Calculated properties

Q: What does GGA-PBEsol give for CdHg$_2$Te$_3$ in C2, No. 5?
A: The mean atomic volume is 29.9 Å3/atom.

Q: What does GGA-PBE give for ZrTiN in Cmmm, No. 65 (-1% [010] uniaxial strain)?
A: The average DOS within approximately ±0.2 eV of the Fermi level is 0.531 states/eV per atom, the energy relative to the unstrained structure is 1.456 meV/atom and the uniaxial stress (+ tensile, − compressive) is -3.339 GPa.

Q: What does DFT-LDA give for Ni$_3$Pb$_2$ in R$\bar{3}$m, No. 166?
A: The average DOS within approximately ±0.2 eV of the Fermi level is 0.709 states/eV per atom.

Task: estimate the GGA-PBE result for YLuTa$_2$O$_8$ in P2, No. 3.
Answer: directionally averaged hole effective mass (harmonic mean) 1.808 mₑ

Task: estimate the GFN1-xTB (tight binding) result for 2H-Si$_{0.5}$Ge$_{0.5}$.
Answer: computed direct band gap 1.050 eV

Q: What does r2SCAN meta-GGA give for PtGe in Pnma, No. 62 (lattice parameters set to NiGe values)?
A: The average DOS within approximately ±0.2 eV of the Fermi level is 0.182 states/eV per atom.

Q: What does GGA-PBEsol give for CaLaSn6 in P4/mmm (+1% biaxial strain in the (110) plane)?
A: The lattice strain perpendicular to the (110) planes is -0.601 %.

Q: What does GGA-PBE give for Cu$_6$MnO$_8$ in R$\bar{3}$m, No. 166?
A: The mass density is 6.092 g/cm3, the avg. NN distance r$_{NN}$ is 1.948 angstrom, the a-axis lattice constant is 6.133 angstrom, the c is 14.16 angstrom and the mean distance d$_{avg}$ of the 6 nearest atoms from the Cu site is 2.145 angstrom.

Task: estimate the PET-OMat-S (machine-learned potential) result for LiAlCo$_4$Se$_8$ in F$\bar{4}$3m, No. 216.
Answer: mean atomic volume 19.0 Å3/atom

Q: What does GGA-PBEsol give for AlCu in P2$_1$/m, No. 11 (ε$_{biax}$ = -2% in the (010) plane)?
A: The mean atomic volume is 13.2 Å3/atom.
Experimentally, unstrained AlCu (C2/m) has a volume of 14.03 Å³/atom (diffraction).

Q: What does PET-OMat-S (machine-learned potential) give for SrTaO$_2$Se in P4/mmm, No. 123?
A: The mean atomic volume is 17.6 Å3/atom.

Task: estimate the GGA-PBEsol result for IrAl$_3$ in P$\bar{6}$m2, No. 187.
Answer: mass density 7.478 g/cm3, avg. NN distance r$_{NN}$ 2.620 angstrom, a-axis lattice constant 2.889 angstrom, c 8.391 angstrom and mean distance d$_{avg}$ of the 6 nearest atoms from the Ir site 2.559 angstrom